Computed values

In experiments on AgCNS (Pnnm), a = 7.043, b = 11.219, c = 4.083 Å (diffraction, on the paper's own axes). In experiments on unstrained AgCNS (C2/c), the density is 3.746 g/cm³.
Q: What does r²SCAN give for orthorhombic AgCNS (+2% uniaxial strain along [001])?
A: The lattice constant a is 6.897 Å, the lattice parameter b is 11.20 Å, the cell parameter along the c axis is 4.189 Å, the mass per unit volume is 3.407 g/cm^3, the average nearest-neighbor distance is 1.543 Å and the minimum distance from C to its nearest neighbors is 1.172 Å.

Q: What does SevenNet-0 (machine-learned potential) give for BaCdCu4O6 (Pmm2)?
A: The V/N is 14 Å³/atom.

Task: estimate the r²SCAN result for monoclinic Y2FeC2 (C2/m).
Answer: total magnetic moment per atom 0.2 Bohr magnetons per atom

Q: What does PBEsol+U give for orthorhombic TbCuC2 (Amm2)?
A: The total magnetic moment per atom is 1.5 Bohr magnetons per atom.

Task: estimate the r²SCAN result for monoclinic La2PdPtAl2N2 (P21/m).
Answer: V/N 17 Å³/atom

Q: What does GGA-PBEsol give for orthorhombic Au4InSb3 (Cmmm)?
A: The V/N is 22 Å³/atom.

Task: estimate the r²SCAN result for hexagonal Y3FeInS7 (P63).
Answer: frequency of the lowest Γ-point optical mode (negative values denote imaginary frequencies) 61.43 cm⁻¹

Q: What does rVV10 give for cubic CS2 (Pa-3)?
A: The harmonic mean of the directional hole effective masses is 1.515 m_e, the Voigt–Reuss–Hill shear modulus is 3.34 GPa, the polycrystalline Young's modulus (Hill) is 8.91 GPa, the elastic modulus C11 is 11.92 GPa and the elastic modulus C12 is 7.34 GPa.

Task: estimate the GGA-PBEsol result for SmHfSi (I4/mmm).
Answer: ΔE_f -0.5 eV atom⁻¹

Q: What does GGA-PBEsol give for SnSiO4 (P321)?
A: The harmonic mean of the directional hole effective masses is 1.414 m_e and the energy per atom referenced to the P63 atomic arrangement is 1.206 meV per atom.

Task: estimate the LDA result for cubic ordered Cs0.75Rb0.25Cl (Im-3m).
Answer: average electron effective mass 0.39 m_e

Task: estimate the r²SCAN result for tetragonal Ti8Fe2InGa5 (I4/mmm).
Answer: near-Fermi-level density of states (DOS, window half-width ≈ 0.4 eV) 0.688 states/eV per atom

Task: estimate the vdW-DF2 result for monoclinic WMoSSe3 (P21/m).
Answer: harmonic mean of the directional hole effective masses 1.029 m_e

Q: What does PBEsol+DMFT give for tetragonal Fe2Ru9Ag (P4/mmm)?
A: The maximum long-time d-shell magnetic moment in the paramagnetic phase is 0.857 μ_B, the max. instantaneous d moment is 2.091 μ_B and the quasi-particle mass in units of the bare band mass is 1.518.

Q: What does rev-vdW-DF2 give for In4SnTe4 (Pa-3)?
A: The theoretical minimum direct band gap is 0.571 eV.

Q: What does GGA-PBEsol give for LuAu3As2 (C2/m) (at 2.5 GPa)?
A: The longest Lu bond length in the first coordination shell is 3.467 Å and the ΔV/V_0 is -2.804 %.